marcasite-type FeSe2 (ε_[010] = +2.4%, uniaxial) was studied in DFT (PBEsol) (remark: doubtful), where its strain energy per atom equals 8.383 meV/atom and its longitudinal stress in uniaxial tension (+) or compression (−) equals 6.986 GPa. Ag5Ti2F13 in C2/m (+1.5% biaxial strain in the (001) plane, other dimensions held) was studied in PET-MAD-S 1.6 (machine-learned potential), where its strain energy per atom equals 2.674 meV/atom and its mean in-plane stress (negative in compression) equals 2.030 GPa. Within r2SCAN meta-GGA, WSe3 in P4/ncc is found to have a formation energy from the elements of -0.16 eV/atom. Within SevenNet-l3i5 (machine-learned potential), TaHf2VO8 in P2/m is found to have an atomic volume of 12.2 Å³/atom. Hf4TiSnSi2O16 in P-4m2 was studied in DFT-LDA, where its atomic volume equals 11.3 Å³/atom. Ti2SrCaO6 in Amm2 (ε_biax = -3% in the (001) plane) was studied in rigid-ion Morse (force field) (remark: doubtful), where its atomic volume equals 11.3 Å³/atom. Nb2TiHfN4 in P2/m (+1% uniaxial deformation along [001], cell otherwise fixed) was studied in PET-OMat-S (machine-learned potential), where its strain energy per atom equals 1.440 meV/atom and its longitudinal stress in uniaxial tension (+) or compression (−) equals 4.171 GPa. Sr5As3H in P63/mcm was studied in HSE06@PBE, where its calculated minimum direct energy gap equals 1.385 eV. Within r2SCAN meta-GGA, rock-salt ScAs in Fm-3m (remark: without LO-TO splitting) is found to have a top zone-centre optical mode of 234 1/cm. Within DFT (PBE), MgCdZn2O4 in Amm2 is found to have a harmonic average of the effective mass of holes over crystal directions of 0.523 m_e, a Hill shear modulus of 29.17 GPa, a Hill Young's modulus EH of 80.04 GPa, a Poisson's ratio from the Hill-averaged bulk and shear moduli of 0.372 and a polycrystalline longitudinal sound velocity of 5.399 km/s. Within HSE06@PBE, Ge3N4 in P31c (+2% uniaxial deformation along [0001], cell otherwise fixed) is found to have a calculated minimum direct energy gap of 3.296 eV. Within DFT (PBEsol), In2Ga3YN6 in P3m1 is found to have an average electron effective mass of 0.11 m_e. As measured, CsCl (Fm-3m) has a volume of 43.24 Å³/atom (diffraction). Within DFT (PBEsol), rocksalt CsCl is found to have an atomic volume of 41.1 Å³/atom. A 2D sheet of InTe (-2% in-plane biaxial strain) was studied in DFT (PBE) (remark: without LO-TO splitting), where its top zone-centre optical mode equals 200 1/cm. Mg2Mn2N in P4/mmm was studied in AM05, where its magnetic moment equals 0.00 μB per atom. Within optB88-vdW, CdGe2Cl6 in P-3m1 is found to have a formation energy from the elements of -1.14 eV/atom. Al3Cu2 in P-3m1 was studied in PET-OMat-S (machine-learned potential), where its formation energy from the elements equals -0.17 eV/atom. SnCdSiGeO7 in P1 (+2.4% uniaxial deformation along [010], cell otherwise fixed) was studied in DFT (PBEsol) (remark: doubtful), where its harmonic average of the effective mass of holes over crystal directions equals 2.695 m_e. As measured, Ba6In5N (R-3c) has a volume of 35.98 Å³/atom (293 K, diffraction). Ba6In5N in R-3c was studied in DFT (PBE), where its atomic volume equals 36.8 Å³/atom. MnVN in I-4m2 was studied in MACE-MPA-0 (machine-learned potential), where its formation energy from the elements equals -0.61 eV/atom. Within optB88-vdW, PtPdSi in P63/mmc (on the lattice of PtNiSi) (remark: doubtful: it relaxed to a cell whose proportions differ from the given one's by over 8%) is found to have a mean density of states in a window of roughly ±0.2 eV centred on EF of 0.355 states/eV per atom. Within DFT (PBEsol), TaSi4CGe4 in Cm (remark: doubtful) is found to have a mean density of states in a window of roughly ±0.2 eV centred on EF of 0.394 states/eV per atom. A 2D sheet of BeSiCSe was studied in r2SCAN meta-GGA (remark: doubtful), where its ionization potential (IP) equals 5.15 eV. Within PET-OMat-S (machine-learned potential), FeIr2Ni in P-6m2 is found to have an atomic volume of 12.8 Å³/atom.